DFT results

1. ordered Sr<sub>0.5</sub>Ca<sub>0.5</sub>TiO<sub>3</sub> (I-42m, No. 121): rigid-ion Morse (force field) volume 11.7 Å³ per atom
2. theta-TaN (P-6m2): PBEsol volume 10.7 Å³ per atom [experiment: volume = 10.78 Å³/atom (diffraction)]
3. ordered Hf<sub>0.5</sub>Ti<sub>0.5</sub>O<sub>2</sub> (I-4m2, No. 119): PET-OMat-S (machine-learned potential) volume 12.9 Å³ per atom
4. MoSSe (Cm): r2SCAN+D3(BJ) volume 19.2 Å³ per atom
5. SnBiSbTe<sub>4</sub> (P2, No. 3): PET-OMat-S (machine-learned potential) volume 36.3 Å³ per atom
6. Si<sub>4</sub>Ge<sub>3</sub>C (P-43m, No. 215): PBE volume 18.4 Å³ per atom
7. SnGe<sub>2</sub>S<sub>5</sub>O (P1, No. 1): PBE volume 24.4 Å³ per atom
8. rutile hafnium(IV) oxide: r2SCAN+D3(BJ)-ATM volume 12.5 Å³ per atom [experiment: HfO2 (P21/c): volume = 11.53 Å³/atom (diffraction)]
9. ordered W<sub>0.5</sub>Mo<sub>0.5</sub>Te<sub>0.5</sub>S<sub>0.5</sub>Se (Pm, No. 6): r2SCAN+D3(BJ) volume 21.1 Å³ per atom
10. zinc silicon nitride (P3m1, No. 156): optB88-vdW volume 10.8 Å³ per atom
11. Sn<sub>4</sub>Ge<sub>10</sub>SiC (Pm, No. 6): GFN1-xTB (tight binding) volume 23.3 Å³ per atom
12. Ti2CN (R-3m): PBE volume 9.9 Å³ per atom
13. ZrSnSe<sub>4</sub> (P2/m, No. 10): LDA volume 24.9 Å³ per atom
14. ordered Zn<sub>0.75</sub>Cd<sub>0.25</sub>Te (P-43m, No. 215): Stillinger-Weber (force field) volume 29.7 Å³ per atom
15. Hf<sub>2</sub>NbN<sub>3</sub> (Immm, No. 71): PBEsol volume 11.1 Å³ per atom
16. ordered Sn<sub>0.25</sub>Si<sub>0.75</sub>O<sub>2</sub> (Cmmm, No. 65): PBEsol volume 8.9 Å³ per atom
17. GaB<sub>2</sub>N<sub>3</sub> (Imm2, No. 44): r²SCAN volume 7.5 Å³ per atom
18. ordered HfTa<sub>0.25</sub>Nb<sub>0.75</sub>Re (P2/m, No. 10): PBEsol volume 18.0 Å³ per atom
19. BaCaTiRuO<sub>6</sub> (Pmmm, No. 47): r²SCAN volume 12.1 Å³ per atom
20. ordered In<sub>0.6</sub>Ga<sub>0.4</sub>P<sub>0.4</sub>As<sub>0.6</sub> (R3m, No. 160): MACE-MPA-0+D3(BJ) (machine-learned potential) volume 25.3 Å³ per atom
21. Ga3As2Sb (Imm2): PBEsol+D3 volume 24.6 Å³ per atom
22. RhPt (R-3m, No. 166): SevenNet-l3i5 (machine-learned potential) volume 15.0 Å³ per atom
23. Ti<sub>2</sub>MnBe (Fm-3m, No. 225): PBE volume 13.1 Å³ per atom
24. diamond-cubic Ge (Fd-3m): LDA volume 22.8 Å³ per atom [experiment: volume = 22.64 Å³/atom (298 K, diffraction)]